Computed values

CsZnInBr5Cl (P1, no. 1)
functional: r2SCAN
volume: 36.4 Å³/atom

K2CrH5 (P4/mmm, no. 123)
functional: HSE06
calculated E_gap: 4.18 eV

ZnAl2GeN4 (I-42m, no. 121)
functional: HSE06+BSE
589 nm refractive index with excitonic contributions included: 2.357

SnGeSi6 (Pm, no. 6), shear strain of +2.25% between the [100] and [001] directions
functional: LDA
softest optical mode frequency at q = 0 (negative if unstable): 52.11 cm-1

H5NBr2 (Imm2, no. 44)
functional: r2SCAN+D3(BJ)
remark: without LO-TO splitting
highest optical phonon frequency at Γ: 3289 cm-1

Mg2SiGeSb4 (I-4, no. 82)
functional: LDA
directionally averaged hole effective mass (harmonic mean): 0.114 m_e
G_VRH: 19.03 GPa
E_Hill: 50.39 GPa
maximum zone-centre phonon frequency ω_max of the modelled cell: 337.0 cm-1
E_mix (ref. MgGeSb2 and MgSiSb2, both I-42d): -0.414 meV atom⁻¹
polycrystalline Poisson's ratio ν (Hill average): 0.324

BaPt2Ga2 (I4/mmm)
functional: HSEsol
calculated E_gap: 0.00 eV

Li2O (Fm-3m, no. 225), +4.5% axial strain along [001] at fixed cross-section
functional: DSH
calculated E_gap: 8.75 eV
lab value: unstrained Li2O (Fm-3m): band gap = 8.0 eV

HfTi2SSe5 (P3m1, no. 156)
functional: PBEsol+SOC
calculated E_gap: 0.00 eV

Zr2CB (P4mm, no. 99)
functional: HSE06
calculated E_gap: 0.00 eV

MoPt3 (P4/mmm, no. 123)
functional: LDA
electronic DOS in a window of about ±0.2 eV centered on the Fermi energy: 0.754 states/eV per atom
mean carrier speed at the Fermi energy: 5.375 10⁵ m/s

Cu2PS4 (I-42m, no. 121), +1.2% isotropic strain within the (001) plane
functional: r2SCAN
volume: 19.5 Å³/atom